{"formula": "trigonal AlAuAg2", "sg": "P3m1, #156", "case": "P = 2.5 GPa", "xc": "rev-vdW-DF2", "calculated bandgap energy [eV]": 0.00}
{"formula": "orthorhombic SnSi5", "sg": "Cmc21, #36", "case": "lattice parameters set to GeSi5 values", "xc": "DFT (PBE)", "mean nearest-neighbor separation [Å]": 2.341, "average of the 4 shortest interatomic distances from the Sn site [Å]": 2.533}
{"formula": "hexagonal zinc monosulfide", "xc": "MACE-MPA-0 (machine-learned potential)", "Voigt–Reuss–Hill shear modulus [GPa]": 30.84, "Hill-averaged Young's modulus [GPa]": 80.44, "c11 [GPa]": 113.4, "c12 [GPa]": 54.41, "c13 [GPa]": 37.48, "c33 [GPa]": 129.9, "observed": "shear modulus 33.3 GPa (single crystal), Young's modulus 87.3 GPa (single crystal), C11 124 GPa (single crystal, ultrasonic), C12 66.3 GPa, C13 50.9 GPa, C33 138 GPa (single crystal, ultrasonic)"}
{"formula": "CoNi3Al4", "sg": "Im-3m", "case": "+0.5% biaxial strain in the (001) plane", "xc": "DFT (PBEsol)", "volumetric mass density [g/cc]": 6.100, "mean nearest-neighbor separation [Å]": 2.475, "shortest bond length from Ni to its first coordination sphere [Å]": 2.475, "longest Ni–X distance (X = first-shell neighbor) [Å]": 2.475, "ε⊥ (normal to the (001) plane) [%]": -0.693}
{"formula": "Ga4Te2SeS", "sg": "P3m1", "case": "P3m1 order with 25% unlike pairs", "xc": "DFT-LDA", "volume [A^3/atom]": 25.5}
{"formula": "Zn2SeTe", "sg": "R3m", "xc": "DFT (PBEsol)", "direction-averaged hole mass mh (harmonic mean) [m_0]": 0.180, "Voigt–Reuss–Hill shear modulus [GPa]": 25.73, "Hill-averaged Young's modulus [GPa]": 67.00, "c11 [GPa]": 96.21, "c12 [GPa]": 38.46}
{"formula": "trigonal ordered InP0.5As0.5", "sg": "P3m1, #156", "xc": "DFT (PBEsol)", "volume [A^3/atom]": 26.7}
{"formula": "cubic SnTi2PbO6", "sg": "Fm-3m, #225", "xc": "MACE-MPA-0 (machine-learned potential)", "heat of formation [eV per atom]": -2.39}
{"formula": "trigonal ZnF2 (zinc(II) fluoride)", "sg": "P3121, #152", "xc": "DFT-LDA", "direction-averaged hole mass mh (harmonic mean) [m_0]": 2.758}
{"formula": "hexagonal Ga6Mn6Hf", "sg": "P6/mmm, #191", "case": "lattice parameters set to HfMn6Sn6 values", "xc": "DFT (PBE)", "electronic DOS in a window of about ±0.4 eV centered on the Fermi energy [states/eV per atom]": 0.895, "electron spin polarization in an energy window around EF [%]": -30.29, "maximum local spin moment [μ_B]": 2.639}
{"formula": "T′-La-438", "xc": "MACE-MPA-0 (machine-learned potential)", "volume [A^3/atom]": 14.4, "observed": "volume 13.72 Å³/atom (diffraction)"}
{"formula": "trigonal Ge2Ga2S5", "sg": "P-3m1, #164", "xc": "rev-vdW-DF2", "volumetric mass density [g/cc]": 4.248, "mean nearest-neighbor separation [Å]": 2.525, "unit-cell parameter a [Å]": 3.659, "c-axis length [Å]": 15.00, "average first-shell bond length around the S site [Å]": 2.598}
{"formula": "monoclinic MnCdSe2", "sg": "Cm, #8", "case": "+0.75% [001] uniaxial strain", "xc": "DFT-LDA", "total magnetic moment per atom [μB/atom]": 0.00}
{"formula": "tetragonal ordered Ga0.6Al0.4P", "sg": "I-4m2, #119", "case": "lattice parameters set to Ga3Al2As5 values", "xc": "DFT (PBE)", "remark": "doubtful", "⟨ε∞⟩": 10.86, "polarization-averaged long-wavelength refractive index": 3.296}
{"formula": "zeta′-SnAu5", "xc": "DFT (PBEsol)", "bulk modulus B0 [GPa]": 147}
{"formula": "GeSe", "case": "sheet, -1.5% biaxial strain in its plane", "xc": "DFT (PBE)", "IP [eV]": 4.68}
{"formula": "trigonal Al2Ti4CN", "sg": "P-3m1, #164", "xc": "DFT (PBEsol)", "volumetric mass density [g/cc]": 4.251, "mean nearest-neighbor separation [Å]": 2.264, "unit-cell parameter a [Å]": 3.006, "c-axis length [Å]": 13.55, "average of the 3 shortest interatomic distances from the Ti site [Å]": 2.076, "observed": "Ti2AlC0.5N0.5 (alloy, 211 MAX phase, P63/mmc): density 4.2 g/cm³"}
{"formula": "SiSn", "sg": "Pmma", "xc": "DFT-LDA", "Debye temperature ΘD from the average sound velocity [K]": 304.3}
{"formula": "trigonal ordered Sn0.625Si0.375", "sg": "P3m1, #156", "xc": "DFT (r2SCAN)", "heat of formation [eV per atom]": 0.21}
{"formula": "LiMn2O3", "sg": "C2/c", "xc": "DFT (PBE)", "remark": "not the ground state", "electronic DOS in a window of about ±0.4 eV centered on the Fermi energy [states/eV per atom]": 0.352, "electron spin polarization in an energy window around EF [%]": -21.68, "maximum local spin moment [μ_B]": 4.015}
{"formula": "ScAuGa", "sg": "P63mc", "case": "+1.6% biaxial strain in the (0001) plane", "xc": "DFT (PBE)", "electronic DOS in a window of about ±0.2 eV centered on the Fermi energy [states/eV per atom]": 0.700, "strain energy per atom [meV/atom]": 5.748, "average in-plane stress (tensile positive) [GPa]": 3.048}
{"formula": "PtPdGeSi", "sg": "Cc", "xc": "PET-OMAD-S (machine-learned potential)", "Voigt–Reuss–Hill shear modulus [GPa]": 53.67, "Hill-averaged Young's modulus [GPa]": 144.8, "maximum zone-centre vibrational frequency of the computational cell [cm^-1]": 389.5, "E − E(Pm ordering) [meV/atom]": -8.605}
{"formula": "BaTaO3", "sg": "Pm-3m", "case": "+3% biaxial strain in the (111) plane, other dimensions held", "xc": "DFT (PBE)", "calculated bandgap energy [eV]": 0.00}
{"formula": "Ag6ZnIn", "sg": "P4/mmm", "case": "-2.4% uniaxial strain along [100]", "xc": "DFT (PBE)", "electronic DOS in a window of about ±0.2 eV centered on the Fermi energy [states/eV per atom]": 0.294, "strain energy per atom [meV/atom]": 1.317, "uniaxial stress (tension positive) [GPa]": -0.613}
{"formula": "MoZrS4", "case": "two-dimensional (2D) nanosheet", "xc": "DFT (PBE)", "electronic DOS in a window of about ±0.2 eV centered on the Fermi energy [states/eV per atom]": 0.600}
{"formula": "cubic OsGe", "sg": "P213, #198", "case": "biaxial ε∥ = -0.8%, (111) plane", "xc": "DFT (PBEsol)", "unit-cell parameter a [Å]": 4.865, "volumetric mass density [g/cc]": 15.17, "mean nearest-neighbor separation [Å]": 2.435, "shortest bond length from Os to its first coordination sphere [Å]": 2.430, "longest Os–X distance (X = first-shell neighbor) [Å]": 2.483, "ε⊥ (normal to the (111) plane) [%]": 0.505}
{"formula": "monoclinic SiO2 (silicon(IV) oxide)", "sg": "Cc, #9", "case": "-3.6% [010] uniaxial strain", "xc": "DFT (r2SCAN)", "longest Si–X distance (X = first-shell neighbor) [Å]": 1.617, "mean transverse normal strain [%]": -0.409}
{"formula": "trigonal Fe2Mn", "sg": "P-3m1, #164", "case": "biaxial ε∥ = -3%, (0001) plane", "xc": "MEAM (force field)", "minimum optical phonon frequency ω_min at the Γ point (imaginary modes negative) [cm^-1]": 84.77}
{"formula": "trigonal ordered Ge0.75Si0.25", "sg": "P3m1, #156", "case": "biaxial ε∥ = +1.2%, (0001) plane", "xc": "PBE0", "calculated bandgap energy [eV]": 1.08}
{"formula": "defect chalcopyrite CdIn2Te4", "sg": "I-4", "xc": "WC", "heat of formation [eV per atom]": -0.32}
{"formula": "orthorhombic TaZrSiGe", "sg": "Pmmm, #47", "case": "P = 4 GPa", "xc": "DFT (PBE)", "calculated bandgap energy [eV]": 0.00}
{"formula": "monoclinic PtZrS4", "sg": "P2/m, #10", "xc": "PBE+D3(BJ)", "heat of formation [eV per atom]": -0.97}